Computed values

rhombohedral BiAlO3 in #161, +1.6% biaxial strain in the (11-20) plane | DFT-PBEsol | V/N 11.3 Å³/atom
Hf1 O8 Pb1 Zr2 in #121 | DFT-PBEsol | V/N 11.5 Å³/atom
Ir3 Ru1 in #221 | DFT-r2SCAN | V/N 14.0 Å³/atom
Fe1 In1 in #191 | AM05 | V/N 17.4 Å³/atom
Cu1 La2 Si1 in #38 | r2SCAN+SOC | V/N 25.5 Å³/atom
TaHfInC in P-3m1 | SCAN | V/N 16.2 Å³/atom
Ca3 O1 Si1 in #74 | HISS | V/N 20.7 Å³/atom; vs expt.: Ca3 O1 Si1 (Pnma): volume 20.98 Å³/atom (diffraction)
Ge1 S4 Sr1 Zn1 in #82 | PET-OMat-S+D3(BJ) (machine-learned potential) | V/N 23.2 Å³/atom
Al2 Ga2 N1 P3 in #156 | GFN1-xTB (tight binding) | V/N 19.8 Å³/atom
Cd4Hg2Se2TeS3 in C2, at 4 GPa | DFT-PBEsol | V/N 25.8 Å³/atom
Pb4 S3 Se2 Zn1 in #160 | MS-B86bl | V/N 26.3 Å³/atom
Ga1 In1 S1 Se2 in #9, -1.5% biaxial strain in the (010) plane | PET-MAD-S 1.6 (machine-learned potential) | V/N 25.8 Å³/atom
H1 In1 O2 in #160 | DFT-r2SCAN | V/N 11.1 Å³/atom; vs expt.: H1 In1 O2 (Pmn21): volume 9.80 Å³/atom (diffraction)
ordered Mg0.75Cd0.25O in #47, -0.75% uniaxial strain along [100] | r2SCAN+D3(BJ) | V/N 10.2 Å³/atom
As1 Ge1 Na1 in #160 | DFT-PBEsol | V/N 23.4 Å³/atom
BeCu2SiS4 in I-42m | MACE-MPA-0 (machine-learned potential) | V/N 16.9 Å³/atom